DFT results

According to r2SCAN meta-GGA, Sr3IrO6 (P-31c) has a ΔEf of -2.27 eV per atom.

According to DFT (PBEsol), hexagonal nickel monoboride (NiB) (P6_3/mmc) has a ΔEf of -0.02 eV per atom. As measured, NiB (Cmcm) has a formation enthalpy of -46 kJ/mol, or -0.2384 eV/atom (quoted from thermochemical reference data).

According to r2SCAN meta-GGA, cubic Nb8RuRh7Ge8 (F-43m) has a ΔEf of -0.62 eV per atom.

At the r2SCAN+rVV10 level, trigonal Sc6In5S11 (P-3m1) shows a ΔEf of -1.58 eV per atom.

According to r2SCAN+rVV10, Na4Ag2MnCl8 (I4/mmm) has a ΔEf of -1.66 eV per atom.

At the r2SCAN meta-GGA level, rhombohedral LiCaGaAsS (R-3m) shows a ΔEf of -1.33 eV per atom.

According to vdW-DF-cx, GaSe (C2/m) has a ΔEf of -0.54 eV per atom. As measured, GaSe (phase not stated) has a formation enthalpy of -146.4 kJ/mol (298 K).

According to r2SCAN+rVV10, tetragonal HgZnSn2P4 (I-4) has a ΔEf of -0.13 eV per atom.

At the r2SCAN+U level, V3(PO4)2 (P21/c) shows a ΔEf of -2.44 eV per atom.

According to r2SCAN meta-GGA, orthorhombic Al2TeO6 (Pbcn) has a ΔEf of -2.35 eV per atom.

According to r2SCAN meta-GGA, monoclinic Cu14Ni2Te15 (Pm) has a ΔEf of -0.02 eV per atom.

At the r2SCAN+rVV10 level, trigonal CsSc12Si2Te12 (P-3m1) shows a ΔEf of -1.29 eV per atom.

According to r2SCAN meta-GGA, tetragonal NaLiSr4Co16Al12Si4 (P4mm) has a ΔEf of -0.45 eV per atom.

At the HSE06 hybrid DFT level, tetragonal Mg2SeF2 (I4_1/amd) shows a ΔEf of -2.69 eV per atom.

According to HSE06+D3, Cs2MgGeTe2Se2 (P-421m) has a ΔEf of -0.98 eV per atom.

At the r2SCAN meta-GGA level, tetragonal Lu3Co34Ga33 (P4/m) shows a ΔEf of -0.17 eV per atom.